formula	symmetry	case	expt.	theory	calculated VBM–CBM gap [eV]
Ta3WMoAs4	Cm	-	-	r²SCAN	0.00
ZnSnAsP	No. 24	-	-	G0W0 with spin-orbit coupling	1.15
AgAuTeS3	P21/m	-	-	HSE	0.48
BaMgF4	No. 36	-	optical gap 9.5 eV (absorption onset from transmission and excitation spectra)	HSE	9.16
Sc5Ge3	P63/mcm	no spin	-	r2SCAN+rVV10	0.00
Cd2Sn2Sb3N	C2	-	-	r2SCAN+rVV10	0.00
CoSbS	No. 198	-	CoSbS (Pbca): band gap 0.69 eV (polycrystal, Arrhenius slope of the intrinsic resistivity above 700 K)	r2SCANh	1.40
Ca7Zr8Ge(BO3)16	R3	-	-	r²SCAN	3.99